Computed values

Crystal; Symmetry; Case; Method; Remark; Result; experiment
Ti4CuGa3Ge2; P2/m; -; r2SCAN; -; net magnetic moment μ 0.00 Bohr magnetons per atom; -
zirconium indium nitride (Zr₄InN); P2/m, no. 10; -; r2SCAN; -; minimum over directions of the phonon-limited resistivity ρ at 300 K (r2SCAN, with SOC correction if any) 59.14 μΩ·cm; -
barium yttrium magnesium oxide (BaY₂MgO₅); Pnma, no. 62; carriers: electrons; HSE06 with spin-orbit coupling where it matters, over all directions; -; conduction-band effective mass 1.19 m_e; -
NbEuLaSrO₆; P-1, no. 2; (-112) surface; r2SCAN; -; surface formation energy 0.87 J/m2; -
Ca3SnSe4; P4/mmm; -; perturbation theory (r²SCAN); -; AMSET input high-frequency relative permittivity 10.9; -
cesium vanadium fluoride (Cs₃VF₈); P6₃mc, no. 186; -; r²SCAN+U; -; static dielectric constant κ 8.6; -
orthorhombic zinc germanium dinitride; -; -; AMSET without the carriers' screening of phonons (r²SCAN's bands fitted to HSE06's, with spin-orbit coupling); -; "Fröhlich scattering fraction for holes in the impurity-free crystal at 600 K 94 %; thermoelectric power factor (PF) anisotropy ratio, best/worst axis, with hole doping optimized for the best axis (AMSET, T = 600 K) 1.4; peak thermoelectric power factor (PF) for holes along the most favorable axis calculated with AMSET at 600 K 13.2 μW/(cm K²); AMSET-predicted p-type electrical conductivity at a carrier density of 10¹⁹ cm⁻³ and T = 600 K 10 S/cm; hole mobility at p = 10¹⁹ cm⁻³ and 600 K (AMSET) 6 cm²/(V s)"; -
K3Ag2; C2/c; -; r²SCAN+rVV10; -; "shear modulus G 6 GPa; Young's modulus E 14 GPa"; -
Mg2RuSi; P63/mmc; -; r²SCAN+rVV10; -; atomic volume 16.7 Å^3/atom; -
SnCu₂Se₂S; Cc, no. 9; -; r2SCAN; -; "shear modulus G 26 GPa; Young's modulus E 70 GPa"; -
hexagonal mercury monoxide; -; -; HSE06+D3; -; atomic volume 16.3 Å^3/atom; HgO (Imm2): volume = 16.13 Å³/atom (diffraction)
terbium iron boride (TbFeB); Pnma, no. 62; (102) surface; r2SCAN; -; vacuum work function 3.37 eV; -
LaMg₄Pd intermetallic; Cmcm, no. 63; spin-orbit: if heavy; linear response in r²SCAN; -; electron-phonon coupling parameter λel-ph 0.50; -
lithium chromium vanadium oxide (Li₃Cr₂VO₆); C2/m, no. 12; temperature: 300; r²SCAN+U; -; "four-phonon scattering fraction for heat-carrying modes at 300 K from the Boltzmann transport equation with r2SCAN+U 10.8 %; phonon mean free path at 50% cumulative lattice thermal conductivity at 300 K (BTE, r2SCAN+U) 20.5 nm"; -
iron gallium silicide (Fe₅Ga₂Si); P4/mmm, no. 123; (111) surface; r2SCAN; -; surface formation energy 1.64 J/m2; -
InAgGeS₄; I-4, no. 82; -; r²SCAN+rVV10; -; bulk modulus K 39 GPa; -
bismuth tantalum oxide (Bi₄Ta₂O₁₁); P-1, no. 2; -; HSE06; -; "lattice thermal conductivity along the most conductive direction at 300 K from the Boltzmann transport equation with HSE06 1.89 W/mK; HSE06 isotope effect P = κ_pure/κ_nat − 1 on the lattice thermal conductivity at 300 K 0.01 %"; -
beta-trigermanium tetranitride; -; -; r²SCAN with independent particles and HSE06's gap, where absorption reaches 1 per μm; 0.35 eV above the gap; absorption onset (α = 1 μm⁻¹) 4.10 eV; -
TiNb2C3; P-3m1; -; PBEsol; -; electrical resistivity at 300 K 17.5 μΩ·cm; -
alpha-magnesium pyrovanadate; -; -; r²SCAN+U; -; atomic volume 11.7 Å^3/atom; volume = 11.74 Å³/atom (diffraction)
γ-titanium monoaluminide; P4/mmm, no. 123; (110) surface; r2SCAN; -; vacuum work function 3.98 eV; -
lutetium bismuth oxide (LuBiO₃); R3c, no. 161; (11-20) surface; r2SCAN; perhaps lowered by a distortion; surface formation energy 0.97 J/m2; -
NaInTe2; I4/mcm; -; an independent-particle absorption spectrum (r²SCAN+rVV10, shifted to HSE06's gap); -; "independent-particle birefringence Δn in the long-wavelength limit 0.316; spread in the absorption edge across light polarizations 0.19 eV; static refractive index in the independent-particle approximation 2.86; high-frequency dielectric constant ε∞ in the independent-particle approximation 8.20; photovoltaic efficiency limit for an absorber thickness of 50 nm 5.6 %; calculated absorption onset relative to the band gap 1.00 eV"; -
beta-niobium subnitride; -; wavelength: 747, thickness: 10; r²SCAN+rVV10, for the best-conducting or the mean polarisation; above a zero of ε1 at 0.79 eV that is too damped to count; first plasmon energy Ep (best-conducting or mean polarisation) 14.48 eV; -